Calculated properties

β-dilithium sulfate (-1.5% axial strain in the [010] direction) was studied in r2SCAN, where its calculated smallest direct gap equals 6.989 eV.

In experiments on TiO2 (TiO2(B)), the band gap is 3.0 eV (n-type). Within HSEsol, titanium(IV) oxide in P3₁21 (+1.6% uniaxial deformation along [1-100], cell otherwise fixed) is found to have a calculated band gap of 4.9 eV.

Within LDA, a two-dimensional structure of germanium(II) telluride is found to have a lowest optical phonon at the zone centre (negative if imaginary) of 23.02 cm⁻¹.

HfNbGe₂Si₂ in C2 (-0.5% axial strain in the [010] direction) was studied in PBE, where its volume equals 16 Å³ per atom.

NbMoN₂ in P4/mmm was studied in PW91, where its calculated band gap equals 0.0 eV.

Within PBEsol, Na₃AlP₂ in C2/c (under biaxial strain of -4.5% in the (001) plane, other dimensions fixed) (remark: doubtful: it relaxed to a cell whose proportions differ from the given one's by over 8%) is found to have an electron effective mass of 0.48 electron masses.

Within GFN1-xTB (tight binding), WMoS₂Se₂ in Cm (remark: doubtful: it relaxed to a cell whose proportions differ from the given one's by over 8%) is found to have a volume of 18 Å³ per atom.

In experiments on unstrained Pb7Bi4Se13 (C2/m), the volume is 28.80 Å³/atom (300 K, diffraction). Within PET-OMAD-S (machine-learned potential), Pb₇Bi₄Se₁₃ in C2/m (+0.5% axial strain in the [100] direction) is found to have a volume of 29 Å³ per atom.

Within PW91, fcc iridium in Fm-3m is found to have a density of states within about 0.2 eV of the Fermi level of 0.950 states/eV per atom and a mean Fermi velocity of 7.711 10⁵ m/s.

Within r2SCAN, KLaHfTiO₆ in F-43m (remark: doubtful) is found to have an electron effective mass of 0.67 electron masses.

InGa₃TeSe₃ in P3m1 was studied in PBE+D3(BJ) (remark: without LO-TO splitting), where its highest zone-center phonon equals 296 cm⁻¹.

Within LDA, AuAlBr₄ in R-3m is found to have a formation energy of -0.7 eV per atom.

A two-dimensional structure of germanium(II) sulfide (biaxially strained in plane by +2%) was studied in HSE06@PBE, where its ionization energy equals 5.6 eV.

Within MACE-MPA-0 (machine-learned potential), NbWC in P4/nmm (remark: without LO-TO splitting) is found to have a highest zone-center phonon of 646 cm⁻¹.

Within PBE, AuCuCl₂ in P4/mmm (remark: doubtful) is found to have a density of 5.277 g/cm³, a mean distance to the nearest neighbour of 2.304 Å, a lattice constant a of 4.757 Å, a lattice constant c of 4.609 Å and a mean distance from the Au site to its 6 nearest neighbours of 3.011 Å.

As measured, AgGa0.5In0.5Te2 (alloy, I-42d) has a band gap of 1.16 eV (film, 295 K, optical absorption edge). Ag₂InGaTe₄ in I-4 was studied in HSE06@PBE, where its calculated band gap equals 1.0 eV.